Calculated properties

| compound | space group | case | expt. | theory | remark | volume per atom [Å³/atom] |
|---|---|---|---|---|---|---|
| Cr2HfZrN4 | Cmmm | -4.5% biaxial strain parallel to (001) | - | SevenNet-l3i5 (machine-learned potential) | - | 10.3 |
| MnP-type FeP | Pnma | +2% biaxial strain in the (001) plane | unstrained FeP (Pnma): volume 11.80 Å³/atom (diffraction) | PET-OMat-S (machine-learned potential) | not the ground state | 11.6 |